post-perovskite magnesium metagermanate [Cmcm, no. 63] by r2SCAN -> lattice constant a 2.809 angstrom, b lattice parameter 9.342 angstrom, lattice parameter c 6.931 angstrom, ρ 5.292 g/cc, average nearest-neighbor distance ⟨dNN⟩ 1.929 angstrom, mean interatomic distance between germanium and its 6 nearest neighbouring atoms 1.905 angstrom; vs experiment: MgGeO3 (ilmenite, R-3): density = 4.97 g/cm³
Ba2ZrTiO6 [Fm-3m, no. 225] by r2SCAN -> lattice constant a 8.191 angstrom, ρ 6.162 g/cc, average nearest-neighbor distance ⟨dNN⟩ 2.181 angstrom, minimum first-shell coordination distance d_min of Zr 2.108 angstrom, longest Zr bond length in the first coordination shell 2.108 angstrom
Hf2PtS5Se [P3m1, no. 156], -1% uniaxial deformation along [1-100] by r²SCAN+D3(BJ) -> lattice constant a 3.591 angstrom, lattice parameter c 17.14 angstrom, ρ 6.822 g/cc, average nearest-neighbor distance ⟨dNN⟩ 2.494 angstrom, minimum first-shell coordination distance d_min of Se 2.641 angstrom, longest Se bond length in the first coordination shell 2.651 angstrom
HfZrTiSe6 [P312, no. 149], pressurized to 1 GPa by r²SCAN+D3(BJ) -> lattice constant a 6.375 angstrom, lattice parameter c 6.022 angstrom, ρ 6.201 g/cc, average nearest-neighbor distance ⟨dNN⟩ 2.591 angstrom, minimum first-shell coordination distance d_min of Ti 2.572 angstrom, longest Ti bond length in the first coordination shell 2.572 angstrom
BaIn2Te4 [Cccm] by HSE06 -> lattice constant a 7.214 angstrom, b lattice parameter 12.22 angstrom, lattice parameter c 12.33 angstrom, ρ 5.362 g/cc, average nearest-neighbor distance ⟨dNN⟩ 2.914 angstrom; vs experiment: a = 7.142, b = 12.034, c = 12.107 Å (single crystal, 298 K, single-crystal X-ray diffraction, on the paper's own axes)
SrV2O6 [C2/m], +0.8% biaxial strain in the (010) plane by r2SCAN -> lattice constant a 9.370 angstrom, b lattice parameter 3.626 angstrom, lattice parameter c 7.455 angstrom, ρ 3.968 g/cc, average nearest-neighbor distance ⟨dNN⟩ 1.802 angstrom, minimum first-shell coordination distance d_min of Sr 2.475 angstrom
orthorhombic potassium niobate, biaxially strained by +2.4% in the (001) plane by r2SCAN -> lattice constant a 4.061 angstrom, b lattice parameter 5.853 angstrom, lattice parameter c 5.666 angstrom, ρ 4.439 g/cc, average nearest-neighbor distance ⟨dNN⟩ 2.076 angstrom, minimum first-shell coordination distance d_min of K 2.727 angstrom; vs experiment: KNbO3 (orthorhombic perovskite, Amm2): a = 3.973 Å (ceramic, 300 K, powder XRD, on the paper's own axes); unstrained KNbO3 (distorted perovskite, Amm2): density = 4.62 g/cm³
ordered Mg0.75Zn0.25O [R-3m, no. 166], -0.5% uniaxial deformation along [0001] by r2SCAN -> lattice constant a 2.986 angstrom, lattice parameter c 29.03 angstrom, ρ 4.496 g/cc, average nearest-neighbor distance ⟨dNN⟩ 2.098 angstrom, minimum first-shell coordination distance d_min of O 2.087 angstrom, longest O bond length in the first coordination shell 2.133 angstrom
Ti3Ta3C4Si2 [P3m1, no. 156] by r2SCAN -> lattice constant a 3.120 angstrom, lattice parameter c 17.71 angstrom, ρ 8.793 g/cc, average nearest-neighbor distance ⟨dNN⟩ 2.238 angstrom
ScGaAlN3 [I4mm, no. 107], biaxially strained by +3% in the (110) plane by HSE06 -> lattice constant a 3.063 angstrom, lattice parameter c 12.99 angstrom, ρ 5.013 g/cc, average nearest-neighbor distance ⟨dNN⟩ 2.048 angstrom, minimum first-shell coordination distance d_min of Sc 2.111 angstrom, longest Sc bond length in the first coordination shell 2.270 angstrom
GaB4P4Sb [Imm2, no. 44] by r2SCAN -> lattice constant a 3.411 angstrom, b lattice parameter 3.415 angstrom, lattice parameter c 24.74 angstrom, ρ 4.132 g/cc, average nearest-neighbor distance ⟨dNN⟩ 2.064 angstrom, minimum first-shell coordination distance d_min of Sb 2.212 angstrom
K2SrSnS4 [I-42m, no. 121] by r2SCAN -> lattice constant a 7.700 angstrom, lattice parameter c 7.315 angstrom, ρ 3.161 g/cc, average nearest-neighbor distance ⟨dNN⟩ 2.676 angstrom